Computed values

[CAM-B3LYP] rhombohedral CaSnO3 (calcium tin oxide) (#148): calculated E_g (direct) = 8.243 eV
[HSE06+D3(BJ)] Hf2ZrSnSe8 (P3m1): calculated E_g (direct) = 1.724 eV
[WC] hexagonal SrHOBr (#186), with the lattice vectors of SrHOCl: calculated E_g (direct) = 4.601 eV
[r²SCAN] SnSi2 (Imm2), on the lattice of GeSi2: calculated E_g (direct) = 0.565 eV
[PBEsol+D3] trigonal Ga8TeSe7 (#156): calculated E_g (direct) = 0.624 eV
[HISS+SOC] monoclinic SbSeCl (#12), (100) in-plane biaxial strain of +3%: calculated E_g (direct) = 2.069 eV
[HISS] TiO2(B), +0.75% [001]/[010] shear strain: calculated E_g (direct) = 5.369 eV [measured: unstrained TiO2 (anatase, I41/amd): smallest direct gap = 3.5 eV]
[HSE06+D3(BJ)] Hf2PtSe6 (P-3m1): calculated E_g (direct) = 1.465 eV
[HSE06] orthorhombic Mg2SnGeN4 (#31): calculated E_g (direct) = 2.781 eV, hole conductivity effective mass (directional harmonic mean) = 0.904 m0, Hill shear modulus = 79.79 GPa, isotropic Young's modulus in the Voigt–Reuss–Hill (VRH) scheme = 203.6 GPa, Poisson's ratio (Voigt–Reuss–Hill average) = 0.276, polycrystalline longitudinal sound velocity = 7.292 km/s
[GW (G₀W₀@r2SCAN)] orthorhombic KCO2H (#63): calculated E_g (direct) = 8.283 eV
[HSEsol] hexagonal Al3PAs2 (#186): calculated E_g (direct) = 2.597 eV
[GGA-PBEsol] BaAgSeF (P4/nmm): calculated E_g (direct) = 1.272 eV
[LDA] Ga2SeTe2 (Cc), -1.5% biaxial strain in the (010) plane, other dimensions held: calculated E_g (direct) = 0.978 eV [measured: unstrained Ga2SeTe2 (defect zincblende, vacancies without long-range order, F-43m): band gap = 1.27 eV (optical transmission and reflectance)]
[DD-RSH-CAM] zinc-blende MgSe (F-43m), -1.2% biaxial strain in the (111) plane: calculated E_g (direct) = 4.303 eV [measured: unstrained MgSe (zinc blende, F-43m): band gap = 4.05 eV (300 K)]
[HSE06] trigonal MgCd2F6 (magnesium cadmium fluoride) (#162), with the lattice vectors of MgZn2F6: calculated E_g (direct) = 6.931 eV
[SCAN+rVV10] 1T-PtS2 (P-3m1), +1.5% biaxial strain in the (10-10) plane: calculated E_g (direct) = 1.250 eV
[LDA] hexagonal CsPbCO3F (#187): calculated E_g (direct) = 3.464 eV
[HSE12s] rutile GeO2 (#136): calculated E_g (direct) = 4.661 eV [measured: band gap = 4.68 eV (rutile)]
[HSE06] trigonal MgCd2HgSe4 (magnesium cadmium mercury selenide) (#156), with the lattice vectors of MgCd2HgS4: calculated E_g (direct) = 1.495 eV
[HSE06] Ag2InGaSeTe3 (P1), at 6 GPa: calculated E_g (direct) = 1.415 eV
[LDA] rhombohedral Ca3SiO5: calculated E_g (direct) = 3.327 eV
[HSE06+D3] trigonal Li2H6PtO6 (#147), (0001) in-plane biaxial strain of -0.75%: calculated E_g (direct) = 4.634 eV, strain energy per atom = 0.537 meV atom⁻¹, average in-plane stress (tensile positive) = -1.007 GPa
[HSE06] trigonal Sn6SSeTe4 (#156): calculated E_g (direct) = 0.396 eV
[GW (G₀W₀@HSE06)] tetragonal Ba3Bi2O5Se (#123), with the lattice vectors of Ba3In2O5Se: calculated E_g (direct) = 2.346 eV